SnGe6Se3S2Te2 in Imm2, at 2 GPa | r2SCAN | theoretical energy band gap 0.00 eV
rhombohedral CuLaO3, under uniaxial strain of -2% in the [0001] direction | PBEsol | volume 11.2 Å³ per atom; vs observed: unstrained CuLaO3 (R-3c): volume = 11.54 Å³/atom (diffraction)
B2In2PSb3 in R3m | mBEEF (remark: doubtful: it includes the strain energy of another functional's geometry) | E_form 0.30 eV per atom
MgNbCu2 in Fm-3m | LDA | lowest zone-center optical phonon frequency (negative if imaginary) 151.2 cm⁻¹
Cd3HgSe2Te2 in R3m | PBEsol+D3 (remark: doubtful: it includes the strain energy of another functional's geometry) | E_form -0.30 eV per atom
As3Be4Na in P4/mmm | sX-LDA | theoretical smallest direct gap 1.317 eV
PbY2 in P4/nmm | HSE06 | theoretical energy band gap 0.00 eV
Ge2HgNi8Zn5 in Cmmm, (001) biaxial strain, ε = +0.8% | r2SCAN | average DOS within approximately ±0.4 eV of the Fermi level 0.474 states/eV per atom | E_strain 0.181 meV/atom | mean in-plane stress σ∥ (positive = tensile) 0.485 GPa
LaScWO6 in P312 | HSE06 | mass per unit volume 6.162 g/cm3 | mean nearest-neighbor separation 1.997 angstrom | a-axis lattice constant 5.313 angstrom | lattice parameter c 5.112 angstrom | average nearest-neighbor distance at the 6-coordinate Sc site 2.091 angstrom
Al5Co4Ta in P4/mmm, (001) biaxial strain, ε = +0.5% | LDA | average DOS within approximately ±0.2 eV of the Fermi level 0.519 states/eV per atom
IrLa2O5 in I4/m | OFR2 | average DOS within approximately ±0.4 eV of the Fermi level 0.605 states/eV per atom
Al2In2PSb3 in R3m | PBEsol | E_form -0.10 eV per atom
C4H7BrINS2 in Cc, under uniaxial strain of -4.5% in the [100] direction | PET-MAD-S 1.6+D3(BJ) (machine-learned potential) | volume 13.7 Å³ per atom; vs observed: unstrained C4H7BrINS2 (Cc): volume = 14.56 Å³/atom (293 K, diffraction)
Fe2Pd3Ni3 in Pmmm, -3% biaxial strain in the (001) plane | PBEsol | longest Fe bond length in the first coordination shell 2.674 angstrom | perpendicular strain ε⊥ along the (001) normal 3.542 %
LaZnGa3 in I-4m2 | v2-sregTM | theoretical energy band gap 0.00 eV
Cl12MoRb2W in R-3m, (0001) biaxial strain, ε = +1.5% | HSE06 | magnetization M 0.12 μ_B/atom